Q: What does HSE06 give for Ca5Ir3S12 in P-62m, hexagonal?
A: The computed energy band gap is 0.00 eV.

Q: What does AM05 give for Ni2CrTaO6 in R3?
A: The computed energy band gap is 0.48 eV.

In the lab, CuIn0.5Ga0.5Te2 (alloy, I-42d) shows a band gap of 1.27 eV (film, optical absorption).
Q: What does B1WC give for ordered CuIn0.5Ga0.5Te2 in Amm2, orthorhombic?
A: The computed energy band gap is 0.59 eV.

Task: estimate the HSE06 result for Na2HgSiSe3Te in Cm, monoclinic.
Answer: computed energy band gap 1.42 eV

Q: What does TM give for WCo2Al in Fm-3m (on the lattice of TaCo2Al)?
A: The computed energy band gap is 0.00 eV.

Task: estimate the HSE06 result for K2ZrTaN6 in I4/mmm, tetragonal.
Answer: computed energy band gap 0.00 eV

Q: What does PBEsol+DMFT give for Ti2Ir2Co2CdGa in P-4m2, tetragonal?
A: The computed energy band gap is 0.00 eV.

Q: What does HSE06 give for In4Al2P3Sb2As in R3, rhombohedral?
A: The computed energy band gap is 0.52 eV.